DFT results

## CdSn3O4 [P4mm], on the lattice of MgSn3O4
rev-vdW-DF2 results
remark: doubtful: the gap is so narrow that the bands may be inverted
mean electron effective mass: 0.86 m_e

## ordered WS1.5Te0.5 [P3m1], -1% [1-100] uniaxial strain
rev-vdW-DF2 results
mean electron effective mass: 0.45 m_e

## Ge2N2O [Imm2]
GGA-PBEsol results
mean electron effective mass: 0.33 m_e

## Ga5BP6 [Cm]
GGA-PBEsol results
mean electron effective mass: 0.31 m_e

## ordered Mg0.5Zn0.25Cd0.25O [P-4m2], uniaxially strained by +2% along [110], zero transverse strain
GGA-PBEsol results
mean electron effective mass: 0.23 m_e

## Mg3MnO4 [C2/m]
GGA-PBEsol results
mean electron effective mass: 0.34 m_e

## GaYBN3 [P3m1]
GGA-PBE results
mean electron effective mass: 0.23 m_e

## GaY5N6 [Amm2]
GGA-PBEsol results
mean electron effective mass: 0.30 m_e

## ordered Mg0.5Zn0.5Te0.25Se0.75 [Fmm2], +0.75% biaxial strain parallel to (001)
GGA-PBE results
mean electron effective mass: 0.14 m_e

## ordered W0.5Mo0.5O3 [Pmm2]
GGA-PBE results
remark: doubtful: the gap is so narrow that the bands may be inverted
mean electron effective mass: 0.23 m_e

## defect chalcopyrite ZnGa2Se4
GGA-PBE results
mean electron effective mass: 0.14 m_e

## ordered Hf0.25Zr0.75O2 [Pmm2], uniaxially strained by -2.4% along [010], zero transverse strain
GGA-PBEsol results
mean electron effective mass: 0.80 m_e

## ScGaAlN3 [P3m1]
DFT-LDA results
mean electron effective mass: 0.46 m_e

## ZnSe, +3.6% equibiaxial strain in (001), other strain components zero
GGA-PBEsol results
mean electron effective mass: 0.08 m_e
lab value: unstrained ZnSe (F-43m): electron mass = 0.17 m_e

## Ba2SrTi3O9 [P4/mmm], -1.5% uniaxial strain along [100]
r²SCAN results
mean electron effective mass: 0.64 m_e

## LaTaO4 [P-4m2]
DFT-LDA results
mean electron effective mass: 0.79 m_e